First-principles data

compound; space group; method; volume [Å³ per atom]; measured
inverse perovskite Sr₃GeO; Pnma, No. 62; PET-OMAD-S (machine-learned potential); 25.0; volume 25.73 Å³/atom (diffraction)
tetragonal Cd₄S₂TeSe; I-4, No. 82; HSE06; 28.6; -